LDA run on Al3Cu3Ru4 (C2/m, monoclinic) finished: calculated VBM–CBM gap = 0.0 eV
r2SCAN run on Sn (Fm-3m), (111) surface, 13.9 Å film finished: work function φ = 4.0 eV [measured: Sn (white tin, I41/amd): work function = 4.4 eV]
LDA run on HgNa (Cmcm, orthorhombic), (001) surface, 8.0 Å film (remark: doubtful: it includes the strain energy of another functional's geometry) finished: surface energy = 0.4 J/m^2
MACE-MPA-0+D3(BJ) (machine-learned potential) run on beta-Ga2O3 (C2/m) finished: mean atomic volume = 11 Å3/atom [measured: volume = 10.44 Å³/atom (273 K, diffraction)]
WC run on AlN (Fm-3m) finished: calculated Eg^dir = 5.318 eV [measured: AlN (F-43m): smallest direct gap = 5.93 eV (film, spectroscopic ellipsometry)]
PET-OMat-S+D3(BJ) (machine-learned potential) run on rhombohedral MoS2 finished: mean atomic volume = 17 Å3/atom [measured: volume = 17.61 Å³/atom (diffraction)]
PET-OMat-S (machine-learned potential) run on Ni3S2 (R32, rhombohedral), (0001) surface, 11.7 Å film finished: surface energy = 1.1 J/m^2
LDA (VWN) run on 1T-VS2 (P-3m1) finished: N(E) within ~0.2 eV of EF = 0.730 states/eV per atom, mean carrier speed at the Fermi energy = 3.139 10⁵ m/s
PET-MAD-S 1.6 (machine-learned potential) run on Ga2InN6Sc3 (P2/m, monoclinic) finished: Voigt–Reuss–Hill shear modulus = 124.8 GPa, Young's modulus E in the Hill approximation = 312.8 GPa, largest normal-mode wavenumber at the simulation cell's Brillouin-zone center = 695.4 1/cm, enthalpy of mixing ΔH_mix from the P2/m end members ScInN2 and ScGaN2 = 29.92 meV per atom, ν (Hill average) = 0.253, speed of sound (longitudinal, polycrystalline) = 7.937 km/s
PBE+D3(BJ) run on NbSTe (R3m, rhombohedral) finished: mean atomic volume = 22 Å3/atom
PBEsol run on CoNbO4 (C2/m, monoclinic), (100) surface, 11.5 Å film (remark: doubtful: the cells may differ in a second way, such as a distortion that only some of them made, so their differences needn't come from the stated change) finished: EA = 6.8 eV
WC run on IrRu (P4/mmm, tetragonal), (110) surface, 9.6 Å film finished: N(E) within ~0.2 eV of EF = 1.321 states/eV per atom
PBEsol run on Ba2ClP (R-3m, rhombohedral), (11-20) surface, 6.9 Å film finished: surface energy = 0.7 J/m^2
PBEsol run on Au3Ag (C2/m), (010) surface, 8.6 Å film finished: work function φ = 4.9 eV
PBEsol run on InGa2Sb3 (P1) finished: unit-cell edge length a = 4.423 Å, lattice parameter b = 7.663 Å, cell length c = 11.69 Å
HSE06 run on CaHfO6PbTi (Pm, monoclinic) (remark: doubtful: it includes the strain energy of another functional's geometry) finished: enthalpy of mixing ΔH_mix from the Pmm2 end members CaPbTi2O6 and CaPbHf2O6 = 9.841 meV per atom
MACE-MPA-0 (machine-learned potential) run on Cd3S3SeZn (Ima2, orthorhombic), neutral antisite sulfur on the selenium sublattice (S_Se), 32-atom cell, from the pure elements finished: E_form = -0.1 eV
PBE run on SeZn (P6422, hexagonal), neutral hydrogen at an interstitial site (H_i), 24-atom cell, Zn-rich (remark: doubtful) finished: E_form = 1.8 eV
LDA run on Fe2SSe (P4mm), sheet, 1 layer finished: N(E) within ~0.2 eV of EF = 0.636 states/eV per atom
PET-OMat-S (machine-learned potential) run on ordered Al0.5In0.5N (Cm, monoclinic) finished: mean atomic volume = 13 Å3/atom
PBE run on Co, (111)-oriented film, about 8 Å thick, with Rh for the outermost Co finished: average distance from each atom to its closest neighbor = 2.495 Å, out-of-plane distance between the outermost atoms = 6.361 Å, nearest-neighbor distance between a substituted site and the rest of the film = 2.594 Å
PET-OMat-S (machine-learned potential) run on Cr2CuSe4 (I41/amd, tetragonal), iron incorporated on the copper sublattice (Fe_Cu), 1 in 4 finished: energy of substitution = 0.4 eV
r2SCAN run on Ca2Ga3Ge3H3Sr (R3, rhombohedral) finished: CBM effective mass = 0.27 m_0
LDA run on MoSi2Ti (Pmm2, orthorhombic), indium incorporated on the silicon sublattice (In_Si) (next to 2 Mo, 6 Si and 4 Ti), 1 in 16 finished: unit-cell edge length a = 3.130 Å, lattice parameter b = 3.958 Å, cell length c = 4.611 Å, average distance from the dopant site to its 12 nearest neighbors = 2.826 Å, relative variation of the volume per atom = 1.608 %
PBE run on NbO10Sb2V (Pm, monoclinic) finished: mean atomic volume = 16 Å3/atom
GFN1-xTB (tight binding) run on C4GeSi4Sn (P3m1, trigonal) finished: N(E) within ~0.4 eV of EF = 0.082 states/eV per atom
rev-vdW-DF2 run on Ga3Ge2 (R-3m, rhombohedral), (10-11) surface, 7.9 Å film finished: N(E) within ~0.2 eV of EF = 0.414 states/eV per atom
PBEsol run on As2Te3, selenium incorporated on the arsenic sublattice (Se_As) (6-fold site) in a sheet, 1 in 12 (remark: doubtful) finished: energy of substitution = 0.8 eV
PBE run on Mg6AlSn (P-6m2) finished: N(E) within ~0.4 eV of EF = 0.433 states/eV per atom
PBE run on zinc-blende AlP (F-43m), (110) surface, 5.8 Å film finished: average distance from each atom to its closest neighbor = 2.353 Å, geometric slab thickness excluding atomic radii = 4.256 Å, minimum atomic pair distance r_min = 2.333 Å
HSE03 run on Ba2BiCl2O4Sb (Amm2, orthorhombic) (remark: doubtful: it includes the strain energy of another functional's geometry) finished: enthalpy of mixing ΔH_mix from the Cmcm end members BaSbO2Cl and BaBiO2Cl = -0.828 meV per atom
PBE+D3 run on Li3LaBi2, (10-10) film, about 12 Å thick finished: IP = 3.7 eV